First-principles data

Rb2MnCl6 in Fm-3m by r2SCAN+U+rVV10 → maximum sphere-projected spin moment 3.16 Bohr magnetons
GdBi2O4F in P4/mmm by r2SCAN → maximum sphere-projected spin moment 6.88 Bohr magnetons
Y2CoRhAl in Imm2 by r2SCAN → maximum sphere-projected spin moment 1.04 Bohr magnetons
BaCo2(P2O7)2 in P-1 by r2SCAN+U → maximum sphere-projected spin moment 3.08 Bohr magnetons
Mn2VCl6 in C2/m by r2SCAN+U+rVV10 → maximum sphere-projected spin moment 4.49 Bohr magnetons
Co2Ir3Pt2 in Cmmm by r2SCAN → maximum sphere-projected spin moment 2.13 Bohr magnetons
La2Mg4CoIr in Amm2 by r2SCAN → maximum sphere-projected spin moment 1.64 Bohr magnetons
TiZnAl in Imma by r2SCAN → maximum sphere-projected spin moment 0.69 Bohr magnetons
Ce2HfNbN5 in Cmc21 by r2SCAN → maximum sphere-projected spin moment 0.73 Bohr magnetons, average spin splitting in the highest 1 eV of occupied states 0.013 eV, average spin splitting within 1 eV above the conduction band minimum 0.014 eV, maximum spin polarisation of the current 26 %, total energy of the lowest non-AM ordering minus that of the lowest AM ordering -1.4 meV per magnetic atom
Cu2IrO5 in C2/c by r2SCAN → maximum sphere-projected spin moment 0.67 Bohr magnetons, total energy of the lowest non-AM ordering minus that of the lowest AM ordering -5.6 meV per magnetic atom
Nb6VFe in I4/mmm by r2SCAN → maximum sphere-projected spin moment 2.03 Bohr magnetons
LaFeO2(O2) in P-1 by r2SCAN+U → maximum sphere-projected spin moment 2.52 Bohr magnetons
NaMnAsO4 in Pnma by r2SCAN+U → maximum sphere-projected spin moment 4.22 Bohr magnetons, total energy of the lowest non-AM ordering minus that of the lowest AM ordering -2.3 meV per magnetic atom
CsAgAmTe3 in Cmcm by r2SCAN+rVV10 → maximum sphere-projected spin moment 6.07 Bohr magnetons, total energy of the lowest non-AM ordering minus that of the lowest AM ordering -58 meV per magnetic atom
Cs3La2PaS6 in C2/m by r2SCAN+rVV10 → maximum sphere-projected spin moment 1.00 Bohr magnetons
MnHCl4 in C2/c by r2SCAN+U+rVV10 → maximum sphere-projected spin moment 3.74 Bohr magnetons
MgPd2F8 in C2/m by r2SCAN → maximum sphere-projected spin moment 0.54 Bohr magnetons
SrCoSbO5 in C2/c by r2SCAN+U → maximum sphere-projected spin moment 2.85 Bohr magnetons
La6FeAs2 in P-62m by r2SCAN+rVV10 → maximum sphere-projected spin moment 2.62 Bohr magnetons
YCuMnTe3 in Cmcm by r2SCAN+rVV10 → maximum sphere-projected spin moment 4.27 Bohr magnetons
Mn in C2/m by r2SCAN → maximum sphere-projected spin moment 3.79 Bohr magnetons [measured: Mn (I-43m): ordered moment = 0.2 μB (for Mn)]
BaPt2O6 in P-31m by r2SCAN → maximum sphere-projected spin moment 0.31 Bohr magnetons
Cs3NaOs2O8 in P-3m1 by r2SCAN → maximum sphere-projected spin moment 0.65 Bohr magnetons
AgIr2F11 in I4/mcm by r2SCAN → maximum sphere-projected spin moment 0.85 Bohr magnetons, total energy of the lowest non-AM ordering minus that of the lowest AM ordering -1.2 meV per magnetic atom